First-principles data

GGA-PBEsol gives Sn2CSi5 [No. 111] (remark: without LO-TO splitting) a highest-frequency Γ mode without LO–TO splitting of 559 cm-1.

PBEsol+D3 gives Ca3Mg3In2 [P-62m] (remark: doubtful: it includes the strain energy of another functional's geometry) a ΔHf of -0.24 eV per atom.

GGA-PBEsol gives NaAlAsH [No. 186] (remark: without LO-TO splitting) a highest-frequency Γ mode without LO–TO splitting of 1607 cm-1.

HSE06 gives InGa2BP4 [R3m] (+0.5% biaxial strain in the (0001) plane) a mean atomic volume of 19.6 Å³ per atom.

GGA-PBEsol gives In4Al3P6Sb [No. 8] (shear strain of +1.5% between the [001] and [010] directions) a lowest ω_opt(Γ) (< 0 if imaginary) of 50.58 cm-1.

rVV10 gives H4SnNI3 [No. 146] (using the H4SnNBr3 cell parameters) a calculated VBM–CBM gap of 0.79 eV.

GGA-PBEsol gives MgCd2S3 [No. 71] a calculated VBM–CBM gap of 0.58 eV.

HSE06+BSE gives Sr2IBr3 [No. 115] (using the Ba2IBr3 cell parameters) a n at 589 nm including e–h interaction of 2.013.

HSE06 gives ZnMoPt6 [No. 123] a near-Fermi-level density of states (DOS, window half-width ≈ 0.2 eV) of 0.457 states/eV per atom.

GGA-PBEsol gives In3AlPSb3 [R3m] a second-order elastic constant C44 of 20.73 GPa, a Poisson's ratio νH in the Hill approximation of 0.294, a Vickers hardness (empirical model) of 3.551 GPa, a longitudinal sound velocity vl (polycrystalline) of 3.945 km/s, a polycrystalline shear wave velocity of 2.131 km/s and an elastic Debye temperature θD of 226.0 K.

r²SCAN predicts that In2GaBBi2Sb2 [No. 25] has a mass density of 6.629 g/cm3, an average nearest-neighbor distance of 2.572 angstrom, an a of 4.404 angstrom, a lattice constant b of 8.674 angstrom, a unit cell dimension c of 6.372 angstrom and a mean first-shell distance ⟨R⟩ for the Bi site of 2.710 angstrom.

LAK gives MgZn3O4 [No. 139] a calculated VBM–CBM gap of 2.24 eV. In the lab, MgZn3O4 (alloy, P63mc) shows a band gap of 3.83 eV (film, optical absorption).

HSE06+D3 gives Sn2SiS2Se4 [P3m1] (at 3 GPa) a mean atomic volume of 21.6 Å³ per atom.

r²SCAN gives CaY3 [No. 187] a near-Fermi-level density of states (DOS, window half-width ≈ 0.2 eV) of 1.697 states/eV per atom, a mean Fermi speed of 1.347 10⁵ m/s, a free-carrier plasma energy averaged over all directions of 1.533 eV, an in-plane Drude plasma frequency of 1.761 eV, a free-carrier plasma energy in the c direction of 0.924 eV and a direction-averaged resistivity scaling figure of merit (ρ0λ) of 37.94 10⁻¹⁶ Ω m².

PBEsol+DMFT predicts that MnCdZnO3 [No. 164] (using the MgCdZnO3 cell parameters) has a maximum long-time d-shell magnetic moment in the paramagnetic phase of 4.833 μ_B and a largest instantaneous d-shell magnetic moment of 4.850 μ_B.

r²SCAN predicts that In2Ga5As7 [No. 160] has a mean atomic volume of 24.4 Å³ per atom.

GFN1-xTB (tight binding) gives SnGe4Si7 [No. 156] a Hill shear modulus of 35.24 GPa, an aggregate Young's modulus Y (VRH) of 91.54 GPa, a second-order elastic constant C11 of 126.6 GPa, a second-order elastic constant C12 of 56.02 GPa, a second-order elastic constant C13 of 43.02 GPa and a second-order elastic constant C33 of 145.8 GPa.

PET-MAD-S 1.6+D3(BJ) (machine-learned potential) predicts that 4H-SnS2 [No. 186] has a lattice thermal conductivity (κxx + κyy + κzz)/3 at 300 K of 9.165 W/mK, a κL (⊥ c, 300 K) of 13.09 W/mK, a lattice thermal conductivity κL along c at 300 K of 1.319 W/mK and a lattice thermal conductivity (κxx + κyy + κzz)/3 at 300 K with one isotope per element of 9.374 W/mK. In experiments on SnS2 (P-3m1), the thermal conductivity is 3.45 W/(m K) (nanostructure, 16 nm, in the basal plane, 295 K, microfabricated thermoelectric measurement platform).

r²SCAN gives Al6PAs2Sb3 [P3m1] (+1.5% biaxial strain in the (0001) plane) an a of 4.218 angstrom, a unit cell dimension c of 20.47 angstrom, a mass density of 3.729 g/cm3, an average nearest-neighbor distance of 2.520 angstrom, a shortest As–X distance (X in the first shell) of 2.473 angstrom and a distance from arsenic to the furthest atom in its first coordination sphere of 2.550 angstrom.

GGA-PBEsol predicts that BaZn2AlGe [No. 44] has a mean atomic volume of 21.1 Å³ per atom.

GGA-PBEsol predicts that CuAlI4 [No. 82] has a conduction-band effective mass of 0.35 mₑ.

WC predicts that NaScO2 [No. 194] has a calculated minimum direct band gap of 4.443 eV.

GW (G₀W₀@PBEsol) gives NiLi [No. 221] a calculated VBM–CBM gap of 0.00 eV.

PET-MAD-S 1.6 (machine-learned potential) gives SrBi2O6 [P-31m] (+4.5% biaxial strain in the (10-10) plane) a mean atomic volume of 16.9 Å³ per atom. Experiment gives unstrained SrBi2O6 (P-31m) a volume of 15.77 Å³/atom (diffraction).

PET-OMat-S (machine-learned potential) predicts that W3Rh5 [No. 38] (at 1.5 GPa) has a lowest ω_opt(Γ) (< 0 if imaginary) of 96.28 cm-1.

GGA-PBEsol predicts that Cu2InGaS4 [No. 82] has a mean atomic volume of 19.5 Å³ per atom.

vdW-DF3-opt2 gives Hg2Zn3S3Se2 [No. 160] a mean atomic volume of 23.3 Å³ per atom.

TASK predicts that RbIrS2 [No. 160] has a conduction-band effective mass of 0.55 mₑ.

evGW0@PBEsol gives Cu4Zn2Si2Se5S3 [No. 1] (shear strain of +4.5% between the [001] and [100] directions) a calculated minimum direct band gap of 1.785 eV.

SCAN+rVV10 gives SiGe [No. 186] a mean atomic volume of 21.0 Å³ per atom.

LAK predicts that SnP2 [No. 205] has a near-Fermi-level density of states (DOS, window half-width ≈ 0.4 eV) of 0.126 states/eV per atom.

LDA (VWN) gives Sr4N2HI [No. 166] (using the Ba4N2HI cell parameters) a calculated minimum direct band gap of 1.572 eV.